DFT results

Within DFT-PBEsol, trigonal GaRbGeCl6 in P312, No. 149 is found to have a GH of 4.99 GPa, an E_VRH of 13.61 GPa, a single-crystal elastic constant C11 of 29.76 GPa, a single-crystal elastic constant C12 of 21.18 GPa, a single-crystal elastic constant C13 of 11.23 GPa and a single-crystal elastic constant C33 of 16.52 GPa.
Within PET-OMAD-S+D3(BJ) (machine-learned potential), SnCl3 in R-3 (remark: without LO-TO splitting) is found to have an ω_max(Γ) of 372 1/cm.
orthorhombic barium molybdate in Cmcm, No. 63 was studied in DFT-PBEsol, where its Debye temperature from elastic wave velocities equals 225.4 K. As measured, BaMoO4 (I41/a) has a Debye temperature of 295 K (calorimetric, relaxation calorimetry at very low temperatures).
Within DFT-HSE06, YGa2AlAs4 in I-42m is found to have a ΔHf of -0.59 eV per atom.
Within PBEsol+SOC, monoclinic PdNiCo2Zr2 in C2/m, No. 12 is found to have a DOS near EF (about ±0.2 eV) of 1.183 states/eV per atom.
Within DFT-PBEsol, tetragonal Ca4GeS5 in I4, No. 79 is found to have an a of 8.853 angstrom, a length of lattice vector c of 5.612 angstrom, a crystal density of 2.970 g/cm3 and an avg. NN distance rNN of 2.716 angstrom.
Within DFT-r2SCAN, rhombohedral NbLaCa2O6 in R3, No. 146 is found to have a computed min. direct gap of 4.308 eV.
trigonal ordered In0.5Al0.5N in P3m1, No. 156 (pressure: 6 GPa) was studied in MN15, where its computed band gap Eg equals 3.86 eV. Experiment gives In0.5Al0.5N (alloy, wurtzite, P63mc) an optical gap of 2.56 eV (film, sputtered on sapphire, degenerate n-type 10^20-10^21 cm-3, Burstein-Moss shifted).
Within r²SCAN+rVV10, Mo4STe7 in P3m1 (-3% uniaxial strain along [0001], other dimensions held) is found to have a softest optical mode frequency at q = 0 (negative if unstable) of 19.53 1/cm.
pyrite-type platinum diantimonide (-0.75% isotropic strain within the (001) plane) was studied in DFT-PBEsol, where its volume per atom equals 22.2 Å^3/atom. In the lab, unstrained PtSb2 (Pa-3) shows a volume of 22.28 Å³/atom (diffraction).
Within PET-OMAD-S (machine-learned potential), trigonal InBNP in P3m1, No. 156 is found to have a ΔHf of -0.20 eV per atom.
tetragonal Sn3Mn4Ca4Ge in I4mm, No. 107 was studied in DFT (LDA) (remark: not the ground state), where its DOS near EF (about ±0.4 eV) equals 0.996 states/eV per atom, its spin polarization near the Fermi level equals -13.18 % and its largest local magnetic moment (spin contribution) equals 2.872 Bohr magnetons.
Within DFT-r2SCAN, rhombohedral ordered Mg0.4Cd0.6S in R3m, No. 160 (pressure: 0.5 GPa) is found to have a low-frequency dielectric constant of 7.7.
pyrite-type GeN2 in Pa-3 (at 5 GPa) was studied in DFT-PBEsol, where its low-frequency dielectric constant equals 15.1.
Within DFT-r2SCAN, Pb5SSe3Te in I4mm is found to have a softest optical mode frequency at q = 0 (negative if unstable) of -60.94 1/cm.
Within SCAN, cubic In4Co in Pm-3m, No. 221 is found to have a DOS near EF (about ±0.2 eV) of 0.408 states/eV per atom.
Within rMS-RPBEl, hexagonal Ir6WTa in P-6m2, No. 187 is found to have a DOS near EF (about ±0.2 eV) of 0.408 states/eV per atom.
Within DFT (LDA), triclinic GaKGeSeS3 in P1, No. 1 (remark: doubtful: it includes the strain energy of another functional's geometry) is found to have a ΔHf of -0.73 eV per atom.
Within LDA (VWN), rhombohedral SnPd2Ca in R-3m, No. 166 (+4.5% [1-100] uniaxial strain) is found to have a DOS near EF (about ±0.2 eV) of 0.505 states/eV per atom and a mean Fermi speed of 6.952 10⁵ m/s.
Within DFT-PBEsol, orthorhombic InCuRhMg in Pmmm, No. 47 is found to have a Poisson's ratio (Voigt–Reuss–Hill average) of 0.366, a vL (polycrystal) of 4.565 km/s, a shear sound speed (polycrystalline) of 2.099 km/s and a Debye temperature from elastic wave velocities of 282.7 K.
hexagonal ordered Sn0.5Ge0.5 in P-6m2, No. 187 (-2% [0001] uniaxial strain) was studied in DFT-PBEsol, where its computed band gap Eg equals 0.00 eV.
Within DFT-r2SCAN, tetragonal SnIn2AgAu2 in P-4m2, No. 115 is found to have a DOS near EF (about ±0.2 eV) of 0.334 states/eV per atom.
Within SevenNet-l3i5 (machine-learned potential), orthorhombic ZnRhRuZr in Pmmm, No. 47 is found to have a ΔHf of -0.57 eV per atom.
rhombohedral ordered Ge0.5Si0.5C in R3m, No. 160 (+0.5% [0001] uniaxial strain) was studied in B3LYP, where its computed band gap Eg equals 1.81 eV.
Within evGW0@r²SCAN, AgIn2AsS2 in I-4m2 is found to have a computed min. direct gap of 0.616 eV.
Within DFT (LDA), D03 triiron silicide (-1.6% [001] uniaxial strain) is found to have a volume per atom of 10.2 Å^3/atom. Experimentally, unstrained Fe3Si (Fm-3m) has a volume of 11.24 Å³/atom (diffraction).
Within r²SCAN+rVV10+SOC, rhombohedral ordered Ba0.25Ca0.75Sn2 in R32, No. 155 is found to have a DOS near EF (about ±0.4 eV) of 0.229 states/eV per atom.
Within PET-MAD-S 1.6 (machine-learned potential), tetragonal TiCdCu2S4 in I-42m, No. 121 (remark: without LO-TO splitting) is found to have an ω_max(Γ) of 399 1/cm.
Within DFT-HSE06, CrB-type yttrium monosilicide (-3% [010] uniaxial strain) is found to have a softest optical mode frequency at q = 0 (negative if unstable) of 160.1 1/cm.
tetragonal SnHgK2Se4 in I-42m, No. 121 was studied in DFT-PBEsol, where its softest optical mode frequency at q = 0 (negative if unstable) equals 37.11 1/cm, its mean clamped-ion dielectric constant equals 6.853 and its long-wavelength refractive index n∞ averaged over polarisation directions equals 2.618.
orthorhombic ZnHg2MgTe4 in Pmm2, No. 25 was studied in DFT-PBEsol, where its hole effective mass (harmonic mean over directions) equals 0.085 m0, its GH equals 14.98 GPa, its E_VRH equals 40.15 GPa, its Poisson's ratio (Voigt–Reuss–Hill average) equals 0.340 and its vL (polycrystal) equals 3.108 km/s.
chalcopyrite copper gallium telluride (-1.5% [110] uniaxial strain) was studied in DFT-HSE06, where its softest optical mode frequency at q = 0 (negative if unstable) equals 57.47 1/cm.